formula  symmetry  system  observed  method  remark  net spin moment [Bohr magnetons per atom]
ZrRuCo4  F-43m  +2% biaxial strain in the (001) plane  -  BEEF-vdW  -  1.1
monoclinic Mn2FePtNi8 intermetallic  Cm  -0.8% biaxial strain in the (100) plane  -  DFT (PBEsol)  -  1.2
trigonal sodium chromium selenide (NaCrSe2)  P-3m1  -  NaCrSe2 (R-3m): saturation moment per atom 0.75 μB (single crystal, in a saturating field, 2 K, SQUID magnetometry)  DFT (LDA)  -  0.8
rhombohedral Ti4Cr3C2N5  R3m  on the lattice of Hf4Cr3C2N5  -  rMS-RPBEl  -  0.6
trigonal LaNiO6Cl  P312  -  -  HISS  not the ground state  0.2
rhombohedral manganese oxide (MnO)  R3m  -  -  DFT (PBEsol)  not the ground state  2.5
cubic vanadium gallium fluoride (VGaF3)  Pm-3m  +1% biaxial strain in the (001) plane  -  DFT (r2SCAN)  -  0.0
orthorhombic CrSI  Pmmn  -  -  LDA (VWN)+U  -  1.0
tetragonal Fe8Sn intermetallic  I4/mmm  -  -  DFT (PBEsol)  -  2.0
trigonal tantalum iron silver oxide (TaFeAgO6)  P312  on the lattice of TaRuAgO6  -  rMS-RPBEl  -  0.3
cubic manganese nitride (Mn4N)  Pm-3m  -  saturation moment per atom 0.228 μB (ε, 77 K, magnetic measurement)  hybrid DFT (HSE06)  doubtful  0.1
trigonal Na2PbMnP2O8  P-3m1  -  -  HLE16  -  0.4
orthorhombic lanthanum iron oxide (La2FeO4)  Fmmm  -  -  SOGGA  -  0.5
monoclinic Co4Ni3Cu intermetallic  P2/m  -2% uniaxial strain along [010]  -  DFT (PBEsol)  -  1.0
tetragonal ErPSe4  I41/amd  -  -  HISS  -  0.5
tetragonal Mn4FePtCo4 intermetallic  P4mm  -  -  DFT (r2SCAN)  -  2.1